I4K3Rb [Cmmm, orthorhombic]; DFT-PBEsol; hole mass (harmonic mean over directions): 1.000 m_e; shear modulus (Hill average): 5.85 GPa; Young's modulus (Hill average): 15.07 GPa; Poisson's ratio (Hill average): 0.288; longitudinal speed of sound in a polycrystal: 2.437 km/s
Ge2Te [C2/m, monoclinic]; PET-OMat-S (machine-learned potential); volume: 29.7 Å³ per atom
STeW [P2/m, monoclinic], in the unit cell of TiSTe; DFT-HSE06; density of states within about 0.2 eV of the Fermi level: 0.319 states/eV per atom
Y6MoO12 [R-3]; DFT-PBEsol; lowest optical phonon at the zone centre (negative if imaginary): 108.8 cm⁻¹; mean electronic relative permittivity: 4.917; long-wavelength refractive index (mean over directions): 2.217; birefringence (extraordinary less ordinary index): -0.061
mercury telluride [P4_2/mnm, tetragonal]; DFT-HSE06; calculated band gap: 0.00 eV [experiment: HgTe (F-43m): band gap 0 eV (a semimetal, at an unstated temperature)]
Nb3TaTi4 [P4/mmm]; MACE-MPA-0 (machine-learned potential) (remark: doubtful: it relaxed to a cell whose proportions differ from the given one's by over 8%); bulk modulus: 106 GPa
Ge5Nb2SiV [C2, monoclinic]; DFT-r2SCAN; energy of formation: -0.28 eV per atom
Pb7S5Se2 [R-3m, rhombohedral]; DFT-PBEsol; calculated smallest direct gap: 0.183 eV
calcium disulfide [Pa-3, cubic]; r2SCAN+D3(BJ); longitudinal speed of sound in a polycrystal: 5.592 km/s; transverse speed of sound in a polycrystal: 2.721 km/s; elastic Debye temperature: 315.6 K
AuCuInPd [Pmmm, orthorhombic]; DFT-HSE06; calculated band gap: 0.00 eV
As3B2Ga [P6_3mc, hexagonal]; DFT-PBEsol; calculated band gap: 0.00 eV
B2 NiTi; DFT-PBEsol (remark: doubtful: two programs disagree under PBEsol); refractive index at 589 nm: 3.006; extinction coefficient at 193 nm: 1.678
B3Co2 [P6_3/mmc, hexagonal], in the unit cell of Ru2B3; DFT-HSE06; density of states within about 0.2 eV of the Fermi level: 0.495 states/eV per atom
Y2RePt3Si4 [P-4m2]; DFT-HSE06; volume: 17.0 Å³ per atom
NbTaZr [P3m1, trigonal]; TM; volume: 19.2 Å³ per atom
CdS3Zn2 [P3m1, trigonal]; DFT-PBEsol; lattice constant a: 3.887 Å; lattice constant c: 9.639 Å; density: 4.467 g/cm³; mean distance to the nearest neighbour: 2.349 Å
rock-salt gallium telluride [Fm-3m, cubic], +1% [110] uniaxial strain; DFT-r2SCAN; density of states within about 0.2 eV of the Fermi level: 0.396 states/eV per atom; mean Fermi velocity: 11.37 10⁵ m/s; energy relative to the unstrained cell: 0.327 meV/atom; uniaxial stress, positive in tension: 0.541 GPa
BrPdS [C2/m, monoclinic], biaxial ε_∥ = +3%, (001) plane; DFT-HSE06; calculated smallest direct gap: 1.793 eV
AuGa4Pt3Sr2 [P-4m2, tetragonal], biaxial ε_∥ = -1%, (001) plane; DFT-r2SCAN; density of states within about 0.2 eV of the Fermi level: 0.469 states/eV per atom; energy relative to the unstrained cell: 0.823 meV/atom; mean in-plane stress, positive in tension: -0.619 GPa
B2O6SnV [R-3, rhombohedral], -1.6% [0001] uniaxial strain; DFT-PBEsol; net moment: 0.10 μB per atom
Ba3Ga2O6 [I4/mmm], at 10 GPa; DFT-r2SCAN; change in volume: -7.352 %
AgInTe2 [Pca21]; DFT-PBEsol; volume: 33.2 Å³ per atom [experiment: AgInTe2 (I-42d): volume 33.02 Å³/atom (diffraction)]
CoHg4Y5 [P4/mmm, tetragonal]; HSE03; net moment: 0.07 μB per atom
AgC2LiN2 [R-3m, rhombohedral]; RS-DDH; calculated smallest direct gap: 4.010 eV; median energy of the optical transitions: 9.293 eV